Task: estimate the PBEsol0 result for tetragonal ZnF2 (+0.75% shear deformation between [001] and [100]).
Answer: theoretical band gap 6.61 eV
In experiments on unstrained ZnF2 (P42/mnm), the band gap is 7.0 eV.

Task: estimate the PBE result for B1 ScAs (biaxial ε_∥ = -1%, (001) plane).
Answer: theoretical band gap 0.00 eV
In the lab, unstrained ScAs (Fm-3m) shows a band gap of 0 eV (metallic, no gap).

Q: What does PBE give for Ga2AlSb3 (space group Imm2) (at 1.5 GPa)?
A: The theoretical band gap is 0.39 eV.

Task: estimate the GW (G0W0@LDA) result for HfPtS4 (space group P2/m) ((001) biaxial strain, ε_∥ = +1.6%, ε_⊥ = 0).
Answer: theoretical band gap 1.37 eV

Task: estimate the PBE0@PBE result for MoSSe (space group P-6m2) (P-6m2 order with 30% unlike pairs).
Answer: theoretical band gap 1.86 eV
Measurements on MoSSe (P3m1) find a band gap of 1.96 eV (film, 1 layer, 13 K, scanning tunnelling spectroscopy).

Q: What does r²SCAN give for Ti7NiSi8 (space group Pm) (-1.2% biaxial strain in the (001) plane)?
A: The theoretical band gap is 0.00 eV.

Task: estimate the PBEsol result for NiAs-type CrSb (space group P6_3/mmc) (at 15 gigapascals).
Answer: theoretical band gap 0.00 eV
Experimentally, CrSb (P63/mmc) at ambient pressure has a band gap of 0 eV (metallic, no gap).

Q: What does TPSS give for Pt4GeSi3 (space group P2_1/m)?
A: The theoretical band gap is 0.00 eV.